Task: estimate the r2SCAN meta-GGA result for cubic O<sub>3</sub>W (space group Pm-3m, #221) (remark: without LO-TO splitting).
Answer: highest zone-center phonon 588 cm⁻¹

Q: What does PET-MAD-S 1.6 (machine-learned potential) give for rhombohedral GaInP<sub>2</sub> (space group R3m, #160) (on the lattice of InGaAs2) (remark: without LO-TO splitting)?
A: The highest zone-center phonon is 305 cm⁻¹.
Experiment gives unstrained GaInP2 (alloy, F-43m) a highest zone-centre phonon of 372 cm⁻¹ (infrared transmission).

Task: estimate the Stillinger-Weber (force field) result for rhombohedral CdHgSeTe (space group R3m, #160) (at 2 GPa) (remark: without LO-TO splitting).
Answer: highest zone-center phonon 249 cm⁻¹

Task: estimate the DFT (PBEsol) result for tetragonal AlBa<sub>2</sub>O<sub>6</sub>Ta (space group P4/mmm, #123) (remark: without LO-TO splitting).
Answer: highest zone-center phonon 711 cm⁻¹

Task: estimate the PBE+D3(BJ) result for hexagonal AlB<sub>2</sub>N<sub>3</sub> (space group P6<sub>3</sub>/mmc, #194) (remark: without LO-TO splitting).
Answer: highest zone-center phonon 1418 cm⁻¹

Task: estimate the DFT (PBE) result for hexagonal AlN (space group P6<sub>3</sub>/mmc, #194) (started as NiAs type) (remark: without LO-TO splitting).
Answer: highest zone-center phonon 775 cm⁻¹
In experiments on AlN (F-43m), the highest zone-centre phonon is 646 cm⁻¹ (film, infrared spectroscopic ellipsometry).

Task: estimate the PBEsol+D3(BJ) result for CdCl2 (space group R-3m) (remark: without LO-TO splitting).
Answer: highest zone-center phonon 237 cm⁻¹

Q: What does DFT (PBEsol) give for tetragonal O<sub>4</sub>SZn (space group I-4, #82) (remark: without LO-TO splitting)?
A: The highest zone-center phonon is 1064 cm⁻¹.

Task: estimate the rVV10 result for rhombohedral GeSb<sub>2</sub>Te<sub>4</sub> (space group R3m, #160) (remark: without LO-TO splitting).
Answer: highest zone-center phonon 167 cm⁻¹
Experiment gives GeSb2Te4 (alloy, R-3m) a highest zone-centre phonon of 172.5 cm⁻¹ (film, Raman scattering at 633 nm).

Q: What does MACE-MPA-0 (machine-learned potential) give for monoclinic O<sub>4</sub>Se<sub>2</sub>Si<sub>3</sub> (space group C2, #5) (remark: without LO-TO splitting)?
A: The highest zone-center phonon is 1067 cm⁻¹.

Task: estimate the SevenNet-0 (machine-learned potential) result for rhombohedral FeO<sub>3</sub>Sc (space group R-3, #148) (remark: without LO-TO splitting).
Answer: highest zone-center phonon 599 cm⁻¹

Q: What does r²SCAN+rVV10 give for hexagonal MoS<sub>4</sub>Sn (space group P-6m2, #187) (remark: without LO-TO splitting)?
A: The highest zone-center phonon is 433 cm⁻¹.

Task: estimate the DFT (PBEsol) result for hcp Ag (remark: without LO-TO splitting).
Answer: highest zone-center phonon 173 cm⁻¹

Task: estimate the rigid-ion Morse (force field) result for tetragonal O<sub>6</sub>SnSr<sub>2</sub>Ti (space group P4/mmm, #123) (remark: without LO-TO splitting).
Answer: highest zone-center phonon 790 cm⁻¹

Q: What does DFT-LDA give for trigonal AlCu<sub>2</sub>InO<sub>4</sub> (space group P-3m1, #164) (remark: without LO-TO splitting)?
A: The highest zone-center phonon is 777 cm⁻¹.

Q: What does r²SCAN+rVV10 give for trigonal GaInSe<sub>2</sub> (space group P-3m1, #164) (remark: without LO-TO splitting)?
A: The highest zone-center phonon is 273 cm⁻¹.

Task: estimate the DFT (PBE) result for tetragonal BiBr<sub>2</sub>F<sub>2</sub>Na (space group P4mm, #99) (+2% biaxial strain in the (001) plane) (remark: without LO-TO splitting).
Answer: highest zone-center phonon 270 cm⁻¹

Task: estimate the MACE-MPA-0 (machine-learned potential) result for cubic Cu<sub>2</sub>NiSn (space group F-43m, #216) (remark: without LO-TO splitting).
Answer: highest zone-center phonon 191 cm⁻¹

Q: What does SevenNet-l3i5 (machine-learned potential) give for HfSnS4 (space group Pc) (remark: without LO-TO splitting)?
A: The highest zone-center phonon is 346 cm⁻¹.

Task: estimate the DFT (PBEsol) result for cubic AlInPt (space group F-43m, #216) (remark: without LO-TO splitting).
Answer: highest zone-center phonon 220 cm⁻¹

Task: estimate the SevenNet-0 (machine-learned potential) result for orthorhombic HfSi<sub>4</sub>V (space group Amm2, #38) (remark: without LO-TO splitting).
Answer: highest zone-center phonon 386 cm⁻¹

Q: What does PBEsol+D3 give for a two-dimensional (2D) nanosheet of GaInTe<sub>2</sub> (remark: without LO-TO splitting)?
A: The highest zone-center phonon is 256 cm⁻¹.

Q: What does MACE-MPA-0 (machine-learned potential) give for rhombohedral AsGa (space group R-3m, #166) (on the lattice of GaP) (remark: without LO-TO splitting)?
A: The highest zone-center phonon is 298 cm⁻¹.
In the lab, unstrained AsGa (F-43m) shows a highest zone-centre phonon of 267.5 cm⁻¹ (zone-centre TO phonon).

Task: estimate the DFT (PBEsol) result for orthorhombic CSi<sub>2</sub>Sn (space group Pmm2, #25) (remark: without LO-TO splitting).
Answer: highest zone-center phonon 742 cm⁻¹